Simulation summary

Crystal	Space group	Theory	Result	expt.
orthorhombic sodium trichloride	Cmcm	DFT (r2SCAN)	mean atomic volume 26 Å³/atom	-
Be2HCl3	P-31m	hybrid DFT (HSE06)	calculated direct gap Eg^dir 7.32 eV	-
UWO6	R-3	DFT (r2SCAN)	mean atomic volume 15 Å³/atom	-
cubic Cs3SeF	Pm-3m	r2SCAN+rVV10	enthalpy of formation -1.9 eV per atom	-
rhombohedral SrSnN2	R-3m	GW (G₀W₀@r2SCAN)	calculated Eg 2.1 eV	-
orthorhombic Na2Pd3S4	Immm	hybrid DFT (HSE06)	calculated direct gap Eg^dir 1.90 eV	-
KCoVO4	R-3	r2SCAN+U+rVV10	mass per unit volume 3.36 g/cm³; energy above the convex hull of competing phases -16 meV/atom	-
rhombohedral MgNiRe2O6	R3	r2SCAN+U	largest local moment 1.65 μ_B; Js 0.22 T	-
zavaritskite (bismuthyl fluoride)	-	DFT (PBE)	net magnetization 0.0 μB/atom	-
rhombohedral Li4NbS2Cl3	R-3m	r2SCAN+rVV10	mean atomic volume 16 Å³/atom	-
monoclinic Sr2(CN2)Cl2	C2/m	DFT (r2SCAN)	calculated Eg 4.8 eV	-
orthorhombic CrAsS	Pmn21	DFT (r2SCAN)	enthalpy of formation -0.6 eV per atom	-
LaB3O6	R3	DFT (r2SCAN)	mean atomic volume 9 Å³/atom	LaB3O6 (C2/c): volume = 10.53 Å³/atom (diffraction)
trigonal barium copper tin sulfide	P3121	DD-r2SCANH with spin-orbit coupling	offset of the lowest direct gap above the band gap computed with DD-r²SCANH 0.01 eV	-
monoclinic Na4Ni3Sb2O10	C2/m	r2SCAN+U	enthalpy of formation -1.7 eV per atom	-
orthorhombic KPt3O6	Cmmm	DFT (r2SCAN)	mass per unit volume 9.84 g/cm³; crystal binding energy relative to isolated atoms 4.29 eV per atom; DOS(EF) 0.147 per eV per atom	-
tetragonal CaLuFeO4	P4/nmm	r2SCAN+U	net magnetization 0.0 μB/atom	-
monoclinic La2LuCoO6	P21/c	DFT (r2SCAN)	mass per unit volume 7.96 g/cm³; energy above the convex hull of competing phases 31 meV/atom; crystal binding energy relative to isolated atoms 6.54 eV per atom	-
tetragonal Be13C5N2	I-4m2	DFT (PBE)	mean atomic volume 7 Å³/atom	-
Ra2ZrTiO6	Amm2	PBEsol, quasi-harmonic to first order	direction-averaged linear CTE at 300 K from PBEsol 9.0 ppm/°C; average αL (PBEsol, 300–1000 K) 9.8 ppm/°C; PBEsol Grüneisen parameter γ at 300 K 1.46; PBEsol thermal pressure coefficient at 300 K 3.48 MPa/K	-
monoclinic Pd3S4Cl2	C2/m	r2SCAN+rVV10	mean atomic volume 20 Å³/atom	-
tetragonal TiTaV2C4	I4/mmm	DFT (r2SCAN)	mass per unit volume 7.99 g/cm³; crystal binding energy relative to isolated atoms 7.22 eV per atom; DOS(EF) 0.47 per eV per atom	-
CaAlRuO5	C2/c	DFT (r2SCAN)	net magnetization 0.0 μB/atom	-
orthorhombic potassium ferrate(V)	Pnma	r2SCAN+U	mass per unit volume 2.90 g/cm³; energy above the convex hull of competing phases 14 meV/atom	-